First-principles data

| formula | space group | system | theory | remark | largest local magnetic moment (spin contribution) [Bohr magnetons] | experimental value |
|---|---|---|---|---|---|---|
| La2Fe15Co2 | R-3m | - | DFT (PBE) | - | 2.500 | - |
| MnS | R$\bar{3}$m | under biaxial strain of +1.6% in the (0001) plane | DFT (PBE) | - | 4.104 | unstrained MnS (α, Fm-3m): ordered moment 5 μB (for Mn, low temperature, neutron diffraction) |
| Cs$_2$MoNaF$_6$ | Fm$\bar{3}$m | - | DFT (PBE) | - | 1.706 | - |
| Ti$_2$Rh$_5$Cu$_2$Al$_5$ | P4mm | - | rev-vdW-DF2 | doubtful | 0.077 | - |
| HfNbV$_2$O$_8$ | P2 | ferromagnetic order | HSE06 hybrid DFT | - | 1.479 | - |
| La$_2$CoAlO$_6$ | P4/mmm | - | HSE06 hybrid DFT | - | 0.005 | - |
| Sr2Rh3Ni6 | R-3c | - | DFT (PBE) | - | 0.420 | - |
| PbFe$_2$SnO$_6$ | R3 | under uniaxial strain of -2.4% in the [0001] direction | PBE+U | - | 4.110 | - |
| Lu3Mn2O7 | I4/mmm | - | r2SCAN meta-GGA | - | 4.040 | - |
| LiZnMnF6 | P321 | - | PBE+U | - | 3.850 | - |
| Cu2MnSnSe4 | Fmm2 | - | HSE06 hybrid DFT | - | 4.438 | - |
| BaSrFeBiO6 | F-43m | - | HSE06 hybrid DFT | not the ground state | 3.131 | - |
| trigonal K₃NaCo₂F₈ | No. 164 | - | PBE+U | - | 2.740 | - |
| LiFeP$_2$O$_7$ | P2$_1$ | - | PBE+U | - | 4.234 | ordered moment 4.6 μB (for Fe, at 1.5 K) |
| YFeAl | Amm2 | - | DFT (PBE) | - | 2.040 | - |
| Nb2TiVO8 | Cm | - | HSE06+D3(BJ)-ATM | - | 1.402 | - |